First-principles data

2H-silver indium oxide | GGA-PBEsol | volumetric mass density: 7.213 g/cm³ | avg. NN distance r_NN: 2.090 Å | lattice parameter a: 3.286 Å | lattice parameter c: 12.54 Å | average distance from the In site to its 6 nearest neighbors: 2.181 Å
Pb₂TiZrO₆ [Amm2] | MACE-MPA-0 (machine-learned potential) (remark: doubtful: it relaxed to a cell whose proportions differ from the given one's by over 8%) | isotropic shear modulus μ (Hill approximation): 25.21 GPa | polycrystalline Young's modulus (Hill): 66.98 GPa | Poisson's ratio (Voigt–Reuss–Hill average): 0.328 | longitudinal sound speed in the polycrystalline material: 3.689 km s⁻¹ | transverse wave speed c_T in a polycrystalline solid: 1.865 km s⁻¹ | Debye characteristic temperature from elastic data: 253.1 K; vs expt.: PbZr0.5Ti0.5O3 (alloy): shear modulus = 30 GPa (ceramic, sample possibly porous)
SnSi₇ [I4̄2m] | GGA-PBE | conduction-band effective mass: 0.27 mₑ
TaNbP₂ [Imm2], +0.5% [100] uniaxial strain | GGA-PBE | first-shell Nb bond distance (max.): 2.546 Å | mean transverse normal strain: -0.169 %
Ba₂SrTi₃O₉ [Pm] | GGA-PBEsol | conduction-band effective mass: 0.64 mₑ
VPtTe₄ [P2/m], -1.5% (100) biaxial strain | PBE+D3(BJ) | first-shell Te bond distance (max.): 2.734 Å | (100) out-of-plane strain: 1.898 %
Pt₇FeNi₈ [Fmmm] | revPBE (remark: doubtful: it includes the strain energy of another functional's geometry) | formation energy from the elements: -0.12 eV per atom
21R-silicon carbide | GGA-PBE | lattice parameter a: 3.095 Å | lattice parameter c: 53.14 Å | volumetric mass density: 3.172 g/cm³ | avg. NN distance r_NN: 1.895 Å | shortest Si nearest-neighbor distance: 1.894 Å; vs expt.: a = 3.08, c = 52.89 Å (21R); SiC (hexagonal, P63mc): density = 3.21 g/cm³ (293 K)
B3Al2P3As2 [Imm2] | r²SCAN | mean atomic volume: 15.8 A^3/atom
δ2-molybdenum mononitride, -1.6% (101̄0) biaxial strain | PET-OMat-S (machine-learned potential) | mean atomic volume: 9.9 A^3/atom; vs expt.: unstrained MoN (P63mc): volume = 10.01 Å³/atom (diffraction)
cubic potassium bismuthide | PBE+D3(BJ) | mean atomic volume: 37.9 A^3/atom; vs expt.: K3Bi (P63/mmc): volume = 45.17 Å³/atom (diffraction)
La₂MnFeO₆ [R3̄] | PBE+U (remark: not the ground state) | magnetization M: 0.10 μB/atom
KCuH₂O₂ [C2] | r²SCAN (remark: doubtful) | orientationally averaged effective hole mass (harmonic average): 8.846 mₑ
zircon gadolinium vanadate, +2% (110) biaxial strain | GGA-PBE | (110) out-of-plane strain: -2.724 %
Ge₇Si [P3m1] | revTPSS | mean atomic volume: 22.7 A^3/atom
Pb₂SSe [R3m] | SCAN (remark: doubtful: it includes the strain energy of another functional's geometry) | formation energy from the elements: -0.34 eV per atom
Ta₅NbC₃ [Cm], -2% (100) biaxial strain | optB88-vdW | DOS within ~0.2 eV of E_F: 0.250 states/eV per atom
Sr₂NbRuO₆ [C2/m] | GGA-PBEsol | mean atomic volume: 12.3 A^3/atom
TiNb [R3̄m] | rev-vdW-DF2 (remark: doubtful: it includes the strain energy of another functional's geometry) | E − E(Cmmm ordering): 8.699 meV/atom
Ag2BiNbO6 [R-3], at 2 GPa | PET-OMat-S (machine-learned potential) | mean atomic volume: 13.2 A^3/atom
LiBr₂F [P4/mmm] | GGA-PBEsol | formation energy from the elements: -1.20 eV per atom
NaTl-type LiZn [Fd3̄m] | r²SCAN | lowest ω_opt(Γ) (< 0 if imaginary): 141.7 cm^-1
AgInV₂O₆ [P4/mmm] | r²SCAN (remark: doubtful) | magnetization M: 0.15 μB/atom
ScGe₂SbTe₅ [P3m1] | LDA (remark: doubtful) | conduction-band effective mass: 0.27 mₑ
beta-iron tetraphosphide [C2/c], -4.5% (001) biaxial strain | GGA-PBE | computed smallest direct gap: 0.883 eV; vs expt.: unstrained FeP4 (monoclinic, P21/c): band gap = 0.32 eV (300 K, thermal gap, twice the resistivity activation energy, resistivity vs temperature)
Pt2NiCu [P-6m2] | GGA-PBE | ω_p ∥ c: 3.880 eV | directionally averaged resistivity–mean free path product: 6.959 10⁻¹⁶ Ω m² | resistivity–mean free path product in the basal plane: 5.721 10⁻¹⁶ Ω m² | bulk resistivity × MFP, c direction: 12.27 10⁻¹⁶ Ω m²
Sn₃Ge₂ [P4/mbm], +0.5% [110] uniaxial strain | revTPSS | mean atomic volume: 23.2 A^3/atom
MnTiCl₆, freestanding sheet, in-plane ε_xx = ε_yy = -1.2% | GGA-PBEsol | largest local magnetic moment (spin contribution): 4.169 μB | energy difference ΔE with respect to the unstrained lattice: 1.962 meV/atom | average in-plane stress (tensile positive): -0.366 N/m
Co₂PtNiSi₄ [Pm] | SCAN | DOS within ~0.2 eV of E_F: 0.197 states/eV per atom
zinc-blende boron phosphide, -1% [110] uniaxial strain | GGA-PBE | mean atomic volume: 11.7 A^3/atom; vs expt.: unstrained BP (F-43m): volume = 11.77 Å³/atom (diffraction)
Gd3Cu11B4 [P6/mmm] | PBE+U | mean atomic volume: 13.4 A^3/atom
B2 TiPt [Pm3̄m] | GGA-PBE | mean atomic volume: 16.0 A^3/atom; vs expt.: volume = 16.26 Å³/atom (diffraction)